DFT results

| compound | symmetry | system | method | remark | result | experimental value |
|---|---|---|---|---|---|---|
| chalcopyrite zinc silicon arsenide | I-42d | (100) biaxial strain, ε = -3% | PBEsol | doubtful | ε_zz (z normal to the (100) plane) 2.917 % | - |
| ZrVS2Se2 | P-3m1 | (0001) biaxial strain, ε = +3% | LAK | - | magnetization M 0.19 μB/atom | - |
| Rb2IBr | P4/mmm | - | PBE+D3 | - | shear modulus (VRH average) 6.88 GPa; Young's modulus E in the Hill approximation 17.54 GPa; C11 30.33 GPa; C12 4.31 GPa; C13 4.49 GPa | - |
| SnCuNi2 | Amm2 | under 4.5 GPa | CHGNet 0.3.0 (machine-learned potential) | - | atomic volume 12.9 A^3/atom | SnCuNi2 (Fm-3m) at ambient pressure: volume 13.05 Å³/atom (diffraction) |
| Zn2Ni7CoLa2 | P-6m2 | +3% biaxial strain parallel to (0001), zero out-of-plane strain | r²SCAN | - | magnetization M 0.21 μB/atom | - |
| rock-salt NaBr | Fm-3m | - | r²SCAN | - | effective mass of electrons 0.33 m0 | - |
| SnGeSi2O8 | P2/m | (001) biaxial strain, ε = -0.75% | PBEsol | - | maximum distance from Ge to its first-shell neighbors 1.923 Å; ε_zz (z normal to the (001) plane) 0.832 % | - |
| GeSi3O8 | Immm | at 4 GPa | rigid-ion Morse (force field) | - | lowest optical-branch frequency at the BZ center (negative for an imaginary mode) 218.3 cm^-1 | - |
| GeSiO4 | P321 | under 9 GPa | r²SCAN | - | atomic volume 14.4 A^3/atom | - |
| NiCo3Si8 | Pmmm | [001] axis strained uniaxially by +1% | PBE | - | DOS within ~0.4 eV of E_F 0.276 states/eV per atom; strain energy per atom 0.868 meV/atom; axial stress under uniaxial loading (tensile positive) 1.782 GPa | - |
| 4H-Ag | P63/mmc | started as P63/mmc | LDA | - | DOS within ~0.2 eV of E_F 0.268 states/eV per atom; mean magnitude of the group velocity on the Fermi surface 13.61 10⁵ m/s | - |
| WZrTe8 | P422 | - | PBE | - | lowest optical-branch frequency at the BZ center (negative for an imaginary mode) 54.76 cm^-1 | - |
| CoSr3C7 | Cmcm | - | PBE | - | magnetization M 0.12 μB/atom | - |
| Mn3Ge | Pm-3m | same cell size and shape as Ni3Ge | BLYP | - | DOS within ~0.2 eV of E_F 1.055 states/eV per atom; mean magnitude of the group velocity on the Fermi surface 1.947 10⁵ m/s; electron spin polarization in an energy window around E_F 61.71 %; max. atomic spin moment m_s 1.708 μ_B | unstrained Mn3Ge (hexagonal, P63/mmc): ordered moment 2 μB (for Mn, neutron diffraction) |
| Sn3C2Ge | Imm2 | - | PBEsol | - | atomic volume 19.3 A^3/atom | - |
| MgGeO2 | P4mm | - | rev-vdW-DF2 | doubtful | reciprocal of the direction-averaged inverse hole effective mass 2.094 m0 | - |
| KMn11O17 | R3m | - | r²SCAN | - | max. atomic spin moment m_s 4.430 μ_B | - |
| HZO (HfZrO4) | P-4m2 | - | HSE06@PBE | - | calculated E_g^dir 6.402 eV | - |
| Ti2Te3 | P-31c | [0001] axis strained uniaxially by -0.8% | PBEsol | - | DOS within ~0.4 eV of E_F 0.697 states/eV per atom; strain energy per atom 0.461 meV/atom; axial stress under uniaxial loading (tensile positive) -0.600 GPa | - |
| Zn4CdSSe4 | Imm2 | applied [001]–[100] shear of +3.6% | PBEsol | - | reciprocal of the direction-averaged inverse hole effective mass 0.234 m0; strain energy per atom 3.322 meV/atom; τ_shear 1.299 GPa | - |
| Al3GaN4 | P-4m2 | (110) biaxial strain, ε = -3.6% | BLYP | - | strain energy per atom 26.94 meV/atom; mean biaxial stress (tension positive) -11.22 GPa | - |
| RuMo2 | I4/mmm | - | LAK | - | DOS within ~0.2 eV of E_F 0.696 states/eV per atom; mean magnitude of the group velocity on the Fermi surface 6.586 10⁵ m/s | - |
| Li16Sb2N8O | R-3 | under 9 GPa | PBE+D3 | - | reciprocal of the direction-averaged inverse hole effective mass 0.851 m0 | - |
| TaSbCl | P3m1 | under 2 GPa | PBE+D3(BJ) | - | DOS within ~0.2 eV of E_F 0.427 states/eV per atom; mean magnitude of the group velocity on the Fermi surface 5.369 10⁵ m/s | - |
| GeSi5 | Pmma | at 1.5 GPa | GFN1-xTB (tight binding) | - | effective mass of electrons 0.34 m0 | - |
| NbMoCN | P3m1 | +1.2% biaxial strain in the (0001) plane | WC | - | DOS within ~0.2 eV of E_F 0.356 states/eV per atom | - |
| Ti2W3Si4 | C2/m | - | PBE | doubtful: it includes the strain energy of another functional's geometry | enthalpy of formation -0.17 eV atom⁻¹ | - |
| Ni6ZrHf | P-6m2 | +3% [11-20] uniaxial strain, lateral dimensions fixed | PET-OMat-S (machine-learned potential) | - | strain energy per atom 9.318 meV/atom; axial stress under uniaxial loading (tensile positive) 7.253 GPa | - |
| Ni4Mn3LiO12 | Im-3 | - | r²SCAN | - | max. atomic spin moment m_s 3.700 μ_B | - |
| K2NaAlF6 | Fm-3m | -1.5% biaxial strain in the (111) plane | HSE06@PBE | - | calculated E_g^dir 9.520 eV | - |
| AlGaIn2P4 | R3m | [11-20] axis strained uniaxially by -2.4% | PBE | - | average transverse strain 0.589 % | - |
| purple gold (AuAl2) | - | [001] axis strained uniaxially by +0.8% | PBE+D3(BJ) | - | DOS within ~0.2 eV of E_F 0.302 states/eV per atom; mean magnitude of the group velocity on the Fermi surface 10.91 10⁵ m/s; strain energy per atom 0.222 meV/atom; axial stress under uniaxial loading (tensile positive) 0.527 GPa | - |